Ba2YTaO6 (space group Fm-3m) was studied in r2SCANh, where its lattice constant a equals 8.442 Å. Measurements on it find a = 8.423 Å (powder, X-ray diffraction).
Within optB88-vdW, Tl2SeO4 (space group Pnma) is found to have a computed band gap of 3.20 eV.
Within MS2, Heusler Pd2ZrAl (space group Fm-3m) is found to have a volume of 16.4 Å³/atom.
rutile TiO2 (space group P42/mnm) was studied in PBE0, where its isotropic shear modulus equals 127 GPa, its isotropic Young's modulus equals 325 GPa, its isotropic Poisson's ratio equals 0.277, its elastic constant C11 equals 304 GPa, its elastic constant C12 equals 196 GPa and its elastic constant C13 equals 173 GPa. Experiment gives it a shear modulus of 113.6 GPa (rutile, 298 K), a Young's modulus of 290 GPa (rutile), a Poisson's ratio of 0.278 (rutile), a C11 of 270 GPa (rutile, single crystal), a C12 of 177 GPa and a C13 of 149.6 GPa (rutile, single crystal, 298 K, adiabatic).
vacancy-ordered double perovskite SnCs<sub>2</sub>I<sub>6</sub> was studied in B3LYP, where its computed least direct gap equals 1.49 eV.
YSi2 (space group P6/mmm) was studied in revPBE+D3, where its volume equals 18.1 Å³/atom. Experimentally, it has a volume of 17.71 Å³/atom (diffraction).
Within HSE06, Ti<sub>4</sub>CdCu<sub>3</sub>O<sub>12</sub> (space group Im-3) is found to have a volume of 10.0 Å³/atom. When it is measured, the volume is 10.09 Å³/atom (diffraction).
Pb<sub>2</sub>VO<sub>8</sub>Se<sub>2</sub>Cl (space group P2<sub>1</sub>) was studied in LAK, where its formation energy equals -1.56 eV/atom.